formula & space group & case & method & remark & cell volume per atom [Å3/atom] & measured \\
\hline
Cd$_{2}$Sn$_{2}$AsSb$_{3}$ & No. 5 & under biaxial strain of -2.25% in the (100) plane & SG4 & - & 31.9 & - \\
alpha-PbO2-type MgH$_{2}$ & - & -1.6% strain applied along the [010] axis & HSE06 & - & 9.7 & unstrained MgH2 (P42/mnm): volume = 10.27 Å³/atom (diffraction) \\
CaRhCoSnSi & Imm2 & - & r2SCAN & - & 18.2 & - \\
ScCu5 & F-43m & - & r2SCAN & - & 13.2 & - \\
HgAg4 & Immm & - & optPBE-vdW & - & 19.1 & - \\
Pt5InGe & P4/mmm & +0.75% biaxial strain in the (001) plane & r2SCAN & - & 16.4 & - \\
LaO$_{2}$ & No. 225 & - & MACE-MPA-0 (machine-learned potential) & - & 16.3 & - \\
LaHfP2 & R-3m & - & r2SCAN & - & 22.0 & - \\
MgCdY$_{6}$Zn$_{4}$ & No. 123 & - & MACE-MPA-0 (machine-learned potential) & - & 24.3 & - \\
Hf2N2Se & P63/mmc & - & vdW-DF3-opt1 & - & 14.8 & - \\
CaZn5Se2Te4 & P3m1 & - & r2SCAN & - & 28.6 & - \\
NbAs & I41md & - & r2SCAN & - & 17.6 & volume = 17.39 Å³/atom (diffraction) \\
Zr$_{3}$Se$_{5}$Te & No. 146 & under biaxial strain of -3% in the (0001) plane & r²SCAN+D3(BJ) & - & 25.4 & - \\
BaSr$_{2}$Ti$_{3}$O$_{9}$ & No. 123 & under biaxial strain of +1% in the (100) plane & rigid-ion Morse (force field) & - & 12.4 & - \\
CuGaC$_{4}$N$_{4}$ & No. 215 & - & LAK & - & 20.2 & - \\
Cs$_{2}$CaMn$_{2}$Te$_{4}$ & No. 12 & - & PBEsol & - & 34.6 & - \\
Ca$_{2}$YFe$_{3}$O$_{8}$ & No. 123 & - & PET-OMat-S (machine-learned potential) & - & 12.6 & - \\
MgZrIrAl & No. 216 & - & WC & - & 16.4 & - \\
AuCu$_{2}$Al$_{3}$ & No. 123 & - & EAM (force field) & - & 15.7 & - \\
MnPt$_{3}$Ni$_{4}$ & No. 123 & under biaxial strain of -0.5% in the (001) plane & PET-OMat-S (machine-learned potential) & not the ground state & 13.0 & - \\
Co$_{2}$O & No. 162 & - & PBEsol & - & 9.9 & - \\
Sr$_{2}$ZrPt$_{3}$Sb$_{4}$ & No. 115 & under biaxial strain of +1.2% in the (001) plane & LDA+SOC & - & 23.4 & - \\
Nb$_{3}$Mo$_{13}$ & No. 38 & - & r²SCAN+D3(BJ) & - & 15.8 & - \\
V$_{4}$CrRu & No. 123 & - & MACE-MPA-0 (machine-learned potential) & - & 13.1 & - \\
CoPtNi$_{6}$ & No. 187 & - & EAM (force field) & - & 11.1 & - \\
D024 TiPt3 & P63/mmc & +2% biaxial strain in the (0001) plane & r2SCAN & - & 15.5 & unstrained TiPt3 (P-3m1): volume = 14.61 Å³/atom (diffraction) \\
NbW6Al & P4/mmm & +0.8% biaxial strain in the (001) plane & CHGNet 0.3.0 (machine-learned potential) & - & 16.3 & - \\
CePt$_{2}$Zn$_{3}$ & No. 191 & under biaxial strain of -1% in the (0001) plane & PBEsol & - & 16.9 & - \\
La$_{2}$SnBr$_{2}$ & No. 164 & - & r²SCAN+D3(BJ) & - & 35.2 & - \\
TiRhCu2 & I4/mmm & -1.5% uniaxial strain along [100] & PBEsol & - & 12.7 & - \\
Se & No. 166 & at p = 8 GPa & vdW-DF2 & - & 24.5 & Se (P21/c) at ambient pressure: volume = 28.47 Å³/atom (173 K, diffraction) \\
Sr$_{4}$CaZn & No. 123 & under biaxial strain of -2.4% in the (001) plane & AM05 & - & 38.1 & - \\